Simulation summary

Crystal & Symmetry & System & Method & Remark & Result & measured \\
\hline
Ga5AlAs6 & C222, #21 & - & PET-OMat-S (machine-learned potential) & - & lowest q = 0 optical phonon frequency ν_opt (minus sign if imaginary) 70.60 1/cm & - \\
Sr2FeOsO6 & Fm-3m & +3% biaxial strain in the (111) plane & PBE & - & spin polarisation near the Fermi level 40.40 %; max. atomic spin moment ms 3.672 μB & - \\
1T-HfSe2 & P-3m1 & +2.25% shear strain between [11-20] and [0001] & PBE+D3(BJ) & - & lowest q = 0 optical phonon frequency ν_opt (minus sign if imaginary) 95.93 1/cm & - \\
SiGe & P3m1 & +2% biaxial strain in the (0001) plane & MACE-MPA-0 (machine-learned potential) & - & lowest q = 0 optical phonon frequency ν_opt (minus sign if imaginary) 63.16 1/cm & - \\
AgCuAl & C2/m, #12 & -1.5% (001) biaxial strain & PBEsol & - & mean atomic volume 14.2 A^3/atom & - \\
SnIn2Te4 & I-4m2, #119 & - & HSEsol & - & calculated energy gap 0.00 eV & - \\
ScNbC2 & R-3m & - & AM05 & - & electronic density of states at the Fermi level N(EF) 0.164 states/eV per atom; average vF 5.440 10⁵ m/s & - \\
CaScMnO4 & P2_12_12_1, #19 & - & PBE+U & - & heat of formation -2.99 eV atom⁻¹ & - \\
TiGe & F-43m, #216 & - & HSE06 & - & calculated smallest valence-to-conduction band gap at the same k-point 0.751 eV & - \\
MnSnN2 & C2/m, #12 & ε_biax = +2.4% in the (010) plane, all other strains zero & PBE & - & mean nearest-neighbour distance 2.295 Å; shortest N–X distance (X in the first shell) 2.272 Å; longest N–neighbour distance in the first coordination sphere 2.366 Å & - \\
Ce2TiAlO6 & P4/mmm, #123 & - & SevenNet-l3i5 (machine-learned potential) & without LO-TO splitting & highest phonon wavenumber at q = 0 (without LO–TO splitting) 728 1/cm & - \\
c-ZrO2 & - & pressure: 3 GPa & r2SCAN & - & mean atomic volume 10.8 A^3/atom & ZrO2 (Fm-3m) at ambient pressure: volume 11.34 Å³/atom (diffraction) \\